Benchmark for Tm2NiAs2 (P63/mmc)

### Volume
| source | value | notes |
|---|---|---|
| r²SCAN | 19.66 Å³/atom | calculated |
| GGA-PBE | 20.03 Å³/atom | calculated |
| measured | 19.85 Å³/atom | diffraction |